GGA-PBE run on cubic Laves phase LaAl2 (space group Fd-3m) finished: cell volume per atom = 22.6 Å3/atom
revPBE run on CuLa3O2S3 (space group Pnma, orthorhombic) finished: cell volume per atom = 19.9 Å3/atom [measured: volume 19.20 Å³/atom (diffraction)]